DFT results

* LiSrScTe3 (P21/m): r2SCAN+rVV10 calculated lowest direct bandgap 0.89 eV, calculated band gap including spin-orbit coupling 0.70 eV
* OsAl2 (I4/mmm): DFT-r2SCAN calculated lowest direct bandgap 1.46 eV, calculated band gap including spin-orbit coupling 0.52 eV
* 3R-MoTe2 (R3m): r2SCAN+rVV10 calculated lowest direct bandgap 1.15 eV, calculated band gap including spin-orbit coupling 0.89 eV; vs observed: MoTe2 (2H, P63/mmc): band gap = 1.0 eV; MoTe2 (P63/mmc): smallest direct gap = 1.06 eV (spectroscopic ellipsometry)
* M-YTaO$_{4}$: DFT-r2SCAN calculated lowest direct bandgap 4.81 eV, calculated band gap including spin-orbit coupling 4.64 eV; vs observed: band gap = 5.0 eV (transmittance), optical gap = 5.0 eV (single crystal, absorption edge from Tauc plots of polarized transmittance)
* TlIn$_{2}$Sn$_{2}$Cl$_{7}$ (C2/m): r2SCAN+rVV10 calculated lowest direct bandgap 2.73 eV, calculated band gap including spin-orbit coupling 2.46 eV
* Ca2FeSbO6 (P21/c): r2SCAN+U calculated lowest direct bandgap 2.55 eV, calculated band gap including spin-orbit coupling 2.54 eV
* BiMnO(AsO$_{4}$) (P-1): r2SCAN+U calculated lowest direct bandgap 2.73 eV, calculated band gap including spin-orbit coupling 2.49 eV
* AmS$_{2}$Br$_{2}$ (C2/m): r2SCAN+rVV10 calculated lowest direct bandgap 0.39 eV, calculated band gap including spin-orbit coupling 0.00 eV
* MnPt$_{3}$Se$_{8}$ (R-3m): r2SCAN+rVV10 calculated lowest direct bandgap 0.22 eV, calculated band gap including spin-orbit coupling 0.00 eV
* SrFe2(P2O7)2 (P-1): r2SCAN+U calculated lowest direct bandgap 2.93 eV